Calculated properties

calcite-type iron borate / PBE+U (remark: the highest of several in any direction) / longitudinal-optical (LO) phonon frequency at the Brillouin zone center: 1302 cm^-1
fct iron platinum / r2SCAN0 / lattice parameter along the a axis: 2.756 Å / cell parameter along the c axis: 3.754 Å; vs lab value: a = 2.719, c = 3.722 Å (ordered FePt, small tetragonal cell)
potassium disilicate (space group Cc, monoclinic) / HSE06+D3 / volume: 15 Å3/atom; vs lab value: volume 15.15 Å³/atom (150 K, diffraction)
Au3Y (space group Pmmn, orthorhombic) / r2SCAN0 / volume: 20 Å3/atom
half-Heusler SnPtMn (space group F-43m, cubic) / r2SCAN0 / local spin moment on Mn: 4.43 Bohr magnetons; vs lab value: ordered moment 3.52 μB (cubic half-Heusler, for Mn, 2 K, powder neutron diffraction)
hcp holmium / PBEsol / lattice parameter along the a axis: 3.530 Å / cell parameter along the c axis: 5.490 Å; vs lab value: a = 3.578, c = 5.618 Å (α, hP2, 298 K)
lanthanum copper oxyselenide (space group P4/nmm, tetragonal) / PBE / cell parameter along the c axis: 8.852 Å; vs lab value: a = 4.067, c = 8.801 Å
AlNbNi2 (space group Fm-3m, cubic) / vdW-DF2 / volume: 14 Å3/atom